{"compound": "B27 TiSi", "measured": "a = 6.55, b = 3.64, c = 4.99 Å (published cell of synthetic TiSi, on the paper's own axes), density 4.24 g/cm³ (orthorhombic)", "method": "GGA-PBE", "a-axis length [Å]": 6.532, "lattice parameter b [Å]": 3.648, "lattice constant c [Å]": 5.007, "D_calc [g/cm3]": 4.228, "mean nearest-neighbour (NN) spacing [Å]": 2.487, "minimum interatomic distance [Å]": 2.406}
{"compound": "TaSiC2", "space_group": "P63mc, no. 186", "method": "r2SCAN meta-GGA", "N(E) within ~0.4 eV of E_F [states/eV per atom]": 0.322}
{"compound": "RuFeS4", "space_group": "P2/m, no. 10", "system": "Fe_{Ru}^{0} defect, +1.5% biaxial strain in the (010) plane of the ordered structure, 24-atom supercell", "method": "r2SCAN meta-GGA", "calculated largest gap near E_F [eV]": 0.952, "calculated energy separation between the highest filled and lowest empty states [eV]": 0.952}
{"compound": "Mo4S3TeSe4", "space_group": "Pm, no. 6", "method": "DFT-LDA", "heat of formation [eV/atom]": -0.79}
{"compound": "zinc-blende AlP", "system": "Li_{i}^{0} defect, cell size N_atoms = 54", "method": "r2SCAN meta-GGA", "largest atomic shift in the host crystal [Å]": 0.065}
{"compound": "Y2C2IBr", "system": "Br_{I}^{0} defect in a sheet, cell size N_atoms = 24", "method": "GGA-PBE", "height difference Δz between the highest and lowest atoms [Å]": 6.822, "average outward breathing displacement of the defect's nearest neighbours [Å]": -0.011, "largest atomic shift in the host crystal [Å]": 0.014}
{"compound": "Mo4S3Te5", "space_group": "Pm", "method": "rev-vdW-DF2", "hole effective mass (harmonic mean over directions) [m_e]": 1.829}
{"compound": "Cs2ClBr", "space_group": "P4/mmm, no. 123", "system": "O_{Cl} defect, site fraction 1/8", "method": "HSE06+D3(BJ)", "remark": "doubtful", "calculated largest gap near E_F [eV]": 3.594}
{"compound": "alpha-NiS", "space_group": "P63/mmc, no. 194", "system": "Cu_{Ni} defect, with 8.33% copper", "method": "GGA-PBEsol", "N(E) within ~0.4 eV of E_F [states/eV per atom]": 0.688}
{"compound": "NiCu2Al4", "space_group": "R3m, no. 160", "method": "r2SCAN+rVV10", "N(E) within ~0.2 eV of E_F [states/eV per atom]": 0.418}
{"compound": "Ni2In3 (0001)", "space_group": "P-3m1, no. 164", "system": "5.3 Å slab", "method": "GGA-PBE", "N(E) within ~0.2 eV of E_F [states/eV per atom]": 0.610}
{"compound": "Bi4SeS5", "space_group": "Pm, no. 6", "method": "PBE+D3(BJ)", "bulk modulus K [GPa]": 37}
{"compound": "brookite TiO2", "space_group": "Pbca", "system": "(010) surface, 13.9 Å film", "measured": "bulk TiO2 (brookite, Pbca): band gap 3.0 eV", "method": "r2SCAN meta-GGA", "calculated minimum direct band gap [eV]": 2.720}
{"compound": "Ga3P2As (11-20)", "space_group": "P3m1, no. 156", "system": "3.9 Å slab", "method": "GGA-PBEsol", "E_vac − E_CBM [eV]": 3.78}
{"compound": "orthorhombic MnP", "space_group": "Pnma", "measured": "volume 12.34 Å³/atom (diffraction)", "method": "CHGNet 0.3.0 (machine-learned potential)", "volume per atom [Å3/atom]": 11.9}
{"compound": "BaFeO3", "space_group": "Pm-3m, no. 221", "method": "r2SCAN meta-GGA", "N(E) within ~0.4 eV of E_F [states/eV per atom]": 0.161, "spin polarisation of the electronic states near the Fermi level [%]": 36.22, "G_VRH [GPa]": 98.69, "Hill-averaged Young's modulus [GPa]": 245.7, "single-crystal elastic constant C11 [GPa]": 254.2, "single-crystal elastic constant C12 [GPa]": 113.6}